{"formula": "MgGe₂O₅", "sg": "#63", "case": "under 5 GPa pressure", "xc": "PBEsol", "average electron effective mass [m0]": 0.32}
{"formula": "zinc indate", "sg": "#62", "xc": "PBEsol", "harmonic mean of the directional hole effective masses [m0]": 1.610}
{"formula": "SnVS₄", "sg": "#156", "case": "(0001) in-plane biaxial strain of -2.25%", "xc": "PBE+D3(BJ)", "volume per atom [Å^3/atom]": 19}
{"formula": "VZrN₂", "sg": "#166", "case": "under 4 GPa pressure", "xc": "r2SCAN", "volumetric change [%]": -1.389}
{"formula": "ordered CdSe₀.₂₅Te₀.₇₅", "sg": "#8", "case": "Cm atomic arrangement with 46% mixed pairs", "xc": "PBEsol", "density [g cm⁻³]": 5.791, "mean nearest-neighbour distance [Å]": 2.720, "a-axis lattice constant [Å]": 14.80, "unit-cell edge length b [Å]": 9.030, "cell parameter along the c axis [Å]": 10.77, "angle β between the conventional lattice vectors a and c [°]": 133.4}
{"formula": "cassiterite (stannic oxide)", "case": "under uniaxial strain of -1.5% in the [001] direction", "xc": "LDA", "volume per atom [Å^3/atom]": 12, "expt.": "unstrained SnO2 (P42/mnm): volume 11.92 Å³/atom (diffraction)"}
{"formula": "Sn₂TiSiO₈", "sg": "#156", "case": "under 4 GPa pressure", "xc": "HSEsol", "calculated electronic band gap [eV]": 5.2}
{"formula": "InGaAl2N4", "sg": "P3m1", "case": "+1% uniaxial strain along [1-100], other dimensions held", "xc": "PBEsol", "average electron effective mass [m0]": 0.19}
{"formula": "cubic perovskite yttrium monoaluminate", "sg": "#221", "xc": "WC", "average electron effective mass [m0]": 0.45}
{"formula": "TiSnS4", "sg": "P-3m1", "case": "+1.6% biaxial strain in the (0001) plane", "xc": "LDA", "lowest zone-centre optic mode frequency (negative when imaginary) [cm⁻¹]": 36.23}
{"formula": "sodium bismuth disulfide", "sg": "#166", "case": "uniaxial [112̄0] strain of +3%, laterally clamped", "xc": "HSE03", "calculated electronic band gap [eV]": 1.8, "expt.": "NaBiS2 (alloy, Fm-3m): band gap 1.4 eV (nanostructure, optical absorption)"}
{"formula": "Sn₂Au₃Pd₃", "sg": "#25", "case": "(001) in-plane biaxial strain of -0.8%", "xc": "r2SCAN", "longest Pd–neighbour distance in the first coordination sphere [Å]": 3.004, "perpendicular strain ε_⊥ along the (001) normal [%]": 1.258}
{"formula": "Ti₂CN", "sg": "#123", "xc": "PET-OMat-S (machine-learned potential)", "formation energy per atom [eV/atom]": -1.4}
{"formula": "CrHfN₂", "sg": "#187", "case": "in the HfMoN₂ lattice", "xc": "PBE", "remark": "doubtful", "mean nearest-neighbour distance [Å]": 2.189, "average Cr-site bond length (6 nearest neighbors) [Å]": 2.129}
{"formula": "B2 caesium auride", "xc": "PET-OMat-S (machine-learned potential)", "compression modulus [GPa]": 10}
{"formula": "Pd", "sg": "Fm-3m", "xc": "LDA", "volume per atom [Å^3/atom]": 14, "expt.": "volume 14.71 Å³/atom (diffraction)"}